crystal; symmetry; method; remark; heat of formation [eV per atom]; experiment
Ti4NiAg; Cmmm; DFT (PBEsol); -; -0.13; -
Ca2AgCd; P4/mmm; r²SCAN+SOC; -; -0.30; -
VGaCo2; P4/mmm; hybrid DFT (HSE06); -; -0.24; VGaCo2 (Fm-3m): formation enthalpy -113.6 kJ/mol (powder, 298 K, high-temperature direct synthesis calorimetry)
orthorhombic Zr4CN3; Pmmm; AM05; -; -1.82; -
monoclinic Pt2La2SbAs; C2/m; vdW-DF-cx; -; -1.18; -
tetragonal Rh3Nb2Mn; P4/mmm; r²SCAN+rVV10; not the ground state; -0.44; -
GaB3As3P; P3m1; DFT (PBEsol); -; 0.01; -
monoclinic hafnium zirconate; P21/m; DFT (LDA); -; -3.87; -
Ba2Ca4P2SbAs; I4mm; DFT (PBEsol); -; -1.03; -
Sn2GeSSe5; P3m1; r²SCAN-L; doubtful: it includes the strain energy of another functional's geometry; -0.30; -
rhombohedral Sn3Si2; R3m; optPBE-vdW; -; 0.14; -
V5RuGe2; P-4m2; hybrid DFT (HSE06); -; -0.56; -
hexagonal CuCNTe; P63mc; PBEsol+D3; -; 0.56; -
Ta2Pd; P4/nmm; hybrid DFT (HSE06); -; -0.35; -
orthorhombic InAu; Pnma; DFT (LDA); doubtful: it includes the strain energy of another functional's geometry; -0.24; InAu (phase not stated): formation enthalpy -10.8 kcal/mol (298.15 K)
trigonal WAlScO6; P312; DFT (PBEsol); -; -2.82; -